Calculated properties

Within r2SCAN+rVV10 shifted to the HSE06 gap, Li2PbPaBr8 (P-1) is found to have a refractive index n (λ → ∞) of 1.84, a high-frequency dielectric constant of 3.38, a RI at 589 nm of 1.88, a birefringence Δn at long wavelengths of 0.070, a 589 nm birefringence of 0.077 and a constringence of 33.

KVBr₃ (P6₃/mmc, No. 194) was studied in r2SCAN+U+rVV10 shifted to the HSE06 gap, where its refractive index n (λ → ∞) equals 1.83, its high-frequency dielectric constant equals 3.34, its RI at 589 nm equals 1.87, its birefringence Δn at long wavelengths equals 0.042, its 589 nm birefringence equals 0.050 and its constringence equals 31.

Within r2SCAN+U, CdNi(TeO₃)₂ (P1, No. 1) is found to have an E_above_hull of 96 meV/atom, a mass per unit volume of 6.30 g cm⁻³ and a heat of formation with spin-orbit effects included of -1.169 eV atom⁻¹.

CaLa₄Sb₅ (Immm, No. 71) was studied in r2SCAN+rVV10, where its unscreened Drude plasma energy equals 2.21 eV, its minimum unscreened ħω_p over polarizations equals 1.84 eV, its energy of the lowest-lying plasmon equals 9.64 eV, its total solar absorptance of an opaque surface equals 64 %, its daylight transmission at 10 nm thickness equals 50 % and its hyperbolic bandwidth equals 0.00 eV.

La₂CoFeO₆ (Fm3̄m, No. 225) was studied in r2SCAN+U, where its magnitude of e²qQ/h at the Co site equals 0.727 MHz, its highest ν_NQR(Co) equals 0.156 MHz, its main component V_zz of the EFG tensor at Fe equals 0.006 ×10²¹ V/m², its Fe quadrupolar asymmetry parameter η_Q equals 0.00, its main component V_zz of the EFG tensor at O equals 6.10 ×10²¹ V/m² and its O quadrupolar asymmetry parameter η_Q equals 0.00.

K₃FeV₂O₈ (P3̄m1, No. 164) was studied in r2SCAN+U shifted to the HSE06 gap, where its energy at which direct absorption first reaches 1 per micrometre equals 3.46 eV, its computed absorption threshold measured from the band-gap energy equals 0.14 eV, its energy at which direct absorption first reaches 10 per micrometre equals 3.86 eV, its α_direct at λ = 589 nm equals 0.00 per μm and its maximum theoretical PV efficiency for a 0.5-micrometer-thick absorber (direct absorption only) equals 1.4 %.

Within DFT-r2SCAN, LaMg₂TaN₄ (Pmn2₁, No. 31) is found to have a magnitude of e²qQ/h at the Mg site of 3.20 MHz, a highest ν_NQR(Mg) of 0.913 MHz, a main component V_zz of the EFG tensor at Ta of 15.7 ×10²¹ V/m², a Ta quadrupolar asymmetry parameter η_Q of 0.49, a magnitude of e²qQ/h at the Ta site of 1200 MHz and a highest ν_NQR(Ta) of 251 MHz.

KBiVCl₆ (P3̄1c, No. 163) was studied in r2SCAN+U+rVV10, where its conduction-band effective mass equals 5.50 m0.

Within DFT-r2SCAN, Rb₂CaCeO₄ (P2/m, No. 10) is found to have a VB1–VB2 splitting of 0.30 eV.

Within DFT-r2SCAN, Fe₂NiPt (P4/mmm, No. 123) is found to have a saturation magnetization of 1.64 T and a DOS spin polarization at E_F of -51 %. When Fe2NiPt (L1_0, P4/mmm) is measured, the saturation magnetisation is 1.66 T (film on MgO, nominal 25 at.% Ni, SQUID magnetometry).

Within r2SCAN+rVV10, C₅H₁₁GdO₈ (P2₁/m, No. 11) is found to have an E_above_hull of 74 meV/atom, a cohesive energy E_c of 4.78 eV atom⁻¹ and a mass per unit volume of 2.53 g cm⁻³.

Within DFT-r2SCAN, Pd₃AgSe (Pa3̄, No. 205) is found to have a modulus of rigidity of 22.9 GPa, a modulus of elasticity in tension of 64.8 GPa, a ν of 0.41, a mass per unit volume of 10.2 g cm⁻³, a K of 125 GPa and an A_U of 0.34.

Within DFT-r2SCAN, La₂YCo (Pnma, No. 62) is found to have a ρλ product along the least favorable axis of 41.2 ×10⁻¹⁶ Ω m².

Within DFT-r2SCAN, SrCaAgIn (F4̄3m, No. 216) is found to have a ⟨q_Bader⟩(Sr) of 1.28 e, a ⟨q_Bader⟩(Ca) of 1.34 e, a ⟨q_Bader⟩(Ag) of -1.17 e and a ⟨q_Bader⟩(In) of -1.45 e.

Within DFT-r2SCAN, Pd₄AuZn₃ (P4/mmm, No. 123) is found to have a modulus of rigidity of 51.5 GPa, a modulus of elasticity in tension of 140 GPa, a ν of 0.36, a mass per unit volume of 11.7 g cm⁻³, a K of 161 GPa and an A_U of 1.2.

Within DFT-r2SCAN, Nb2Ir2In (P4/mbm) is found to have a magnitude of e²qQ/h at the In site of 33.7 MHz and a highest ν_NQR(In) of 5.62 MHz.

Within DFT-r2SCAN, π-gadolinium borate (C2/c, No. 15) is found to have a Curie-Weiss temperature θ_CW of -9.0 K.

nickel(III) phosphate (Pna2₁, No. 33) was studied in DFT-HSE06, where its computed minimum vertical gap between the valence and conduction bands equals 3.01 eV.

Na₁₀Be₄Si₄O₁₇ (P4̄3m, No. 215) was studied in DFT-HSE06, where its computed minimum vertical gap between the valence and conduction bands equals 6.32 eV and its computed band-gap energy (incl. SOC) equals 5.88 eV.

Within DFT-r2SCAN, Y₃Rh₈Pt (R3̄m, No. 166) is found to have a modulus of rigidity of 65.6 GPa, a modulus of elasticity in tension of 176 GPa, a ν of 0.34, a mass per unit volume of 10.3 g cm⁻³, a K of 182 GPa and an A_U of 0.74.

Ba4Sr2Pd (C2/m) was studied in DFT-r2SCAN, where its distance between the nearest strontium and palladium atoms equals 3.08 angstrom, its distance between the nearest barium and palladium atoms equals 3.13 angstrom and its shortest Ba–Ba bond length equals 4.30 angstrom.

Within r2SCAN+rVV10, Mg₈InBi₆ (R3̄, No. 148) is found to have a formation energy from the elements of -0.25 eV atom⁻¹.

Within r2SCAN+rVV10, NaInI2 (R3m) is found to have a computed bandgap of 2.24 eV.

Ca2In5Sn5 (P-1) was studied in DFT-r2SCAN, where its main component V_zz of the EFG tensor at Ca equals 0.83 ×10²¹ V/m², its Ca quadrupolar asymmetry parameter η_Q equals 0.48, its magnitude of e²qQ/h at the Ca site equals 0.821 MHz and its highest ν_NQR(Ca) equals 0.172 MHz.

Y6CuS5 (C2/m) was studied in DFT-r2SCAN, where its mean atomic volume equals 21.5 Å^3/atom.

Within DFT-HSE06, C12H14N2O4S (Pc) is found to have a computed bandgap of 3.78 eV.

NaLi2Mn(CO3)(PO4) (P-1) was studied in r2SCAN+U, where its distance between the nearest carbon and oxygen atoms equals 1.27 angstrom, its distance between the nearest phosphorus and oxygen atoms equals 1.52 angstrom, its distance between the nearest lithium and oxygen atoms equals 1.91 angstrom, its distance between the nearest manganese and oxygen atoms equals 2.08 angstrom and its distance between the nearest sodium and oxygen atoms equals 2.29 angstrom.

omega-phase zirconium was studied in DFT-r2SCAN, where its compression modulus equals 97 GPa. As measured, it has a bulk modulus of 104 GPa (ultrasonic interferometry at 6.9-10.9 GPa).

MnCrNbTe₄ (Cm, No. 8) was studied in DFT-r2SCAN, where its DOS(E_F) (with SOC) equals 0.24 per eV per atom.

Nb₃ICl₇ (P3m1, No. 156) was studied in r2SCAN+rVV10 shifted to the HSE06 gap, where its refractive index perpendicular to the c axis at 589 nm equals 2.27 and its real part of the refractive index for E ∥ c at 589 nm equals 2.17.

GdCrF6 (R-3) was studied in r2SCAN+U, where its electron occupation of the 2p subshell per fluorine atom equals 5.6 and its mean energy of the filled fluorine 2p states measured from the valence band edge equals -3.52 eV.

Within DFT-r2SCAN, Ra₂Yb(BO₃)₂ (C2/m, No. 12) is found to have a ⟨q_Bader⟩(Ra) of 1.62 e, a ⟨q_Bader⟩(Yb) of 1.68 e, a ⟨q_Bader⟩(B) of 2.38 e and a ⟨q_Bader⟩(O) of -1.61 e.